DFT-PBEsol run on tetragonal CaZnCu (P4/nmm, no. 129) finished: computed energy gap = 0.00 eV
DFT-PBEsol run on tetragonal WSiO4 (I41md, no. 109) finished: formation energy = -2.18 eV atom⁻¹
GW (G0W0 from HSE06) run on tetragonal CuAsN2 (I-42d, no. 122) finished: computed Eg (direct) = 1.256 eV
DFT-PBEsol run on CsKNaSb (P-3m1) finished: orientationally averaged effective hole mass (harmonic average) = 0.800 m_e, Voigt–Reuss–Hill shear modulus = 8.56 GPa, Young's modulus (Voigt–Reuss–Hill average) = 21.06 GPa, elastic stiffness coefficient c11 = 28.30 GPa, elastic stiffness coefficient c12 = 8.82 GPa
DFT-r2SCAN run on Ga2O3 (Pbcn), +2% uniaxial strain along [001], other dimensions held (remark: without LO-TO splitting) finished: highest Γ-point phonon frequency = 706 cm^-1 [lab value: unstrained Ga2O3 (β, C2/m): highest zone-centre phonon 772 cm⁻¹ (298 K, Ag(10), highest Raman-active mode)]
DFT-PBEsol run on orthorhombic ordered In0.25Al0.75P0.5As0.5 (Pmm2, no. 25) finished: formation energy = -0.41 eV atom⁻¹
evGW@r²SCAN run on SrCaO2 (R-3m) finished: computed Eg (direct) = 6.653 eV
HISS run on CsCl-type FeAl finished: density of states within about 0.4 eV of the Fermi energy = 0.251 states/eV per atom, spin polarization near EF = -40.16 %, largest local magnetic moment (spin contribution) = 2.834 μB [lab value: ordered moment 0 μB (for Fe)]
PBEsol on HSE06 bands with spin–orbit coupling run on cubic ordered In0.75Al0.25N (P-43m, no. 215) finished: isotropic average of the electron mobility at T = 300 K = 1703 cm²/Vs, mean electron mobility in the plane of strain at 300 K = 1703 cm²/Vs, μe,⊥(300 K) along the strain-plane normal = 1703 cm²/Vs, μp at 300 K (isotropic average) = 18.37 cm²/Vs, average hole drift mobility in the plane of strain at 300 K = 18.37 cm²/Vs, μh,⊥ (⊥ to strained plane, T = 300 K) = 18.37 cm²/Vs [lab value: In0.75Al0.25N (alloy, P63mc): electron mobility 2 cm²/(V s) (film, 8e+19 carriers per cm³, RF reactive magnetron sputtered near 300 °C)]
DFT-PBEsol run on monoclinic ordered Ba0.5Sr0.5Zn2O3 (C2/m, no. 12) finished: bulk modulus = 128 GPa
r²SCAN+SOC run on Mg3RuGa3Ge2 (P-62m) finished: V/N = 17.2 Å³/atom
DFT-HSE06 run on cubic Zn2Sc6O (Fm-3m, no. 225), on the lattice of Mg2Sc6O (remark: without LO-TO splitting) finished: highest Γ-point phonon frequency = 338 cm^-1
r²SCAN+rVV10 run on trigonal Pb2SiC3 (P3m1, no. 156) finished: density of states within about 0.4 eV of the Fermi energy = 0.116 states/eV per atom
DFT-r2SCAN run on hexagonal ZnTe (P6422, no. 181), -2.4% uniaxial strain along [1-100], other dimensions held finished: elastic strain energy = 4.807 meV per atom, tension-positive uniaxial stress = -2.405 GPa
PET-OMAD-S (machine-learned potential) run on tetragonal BeCdSn2Sb4 (I-4, no. 82) finished: V/N = 30.6 Å³/atom
MS1 run on Sc3PS2 (Immm) finished: V/N = 18.4 Å³/atom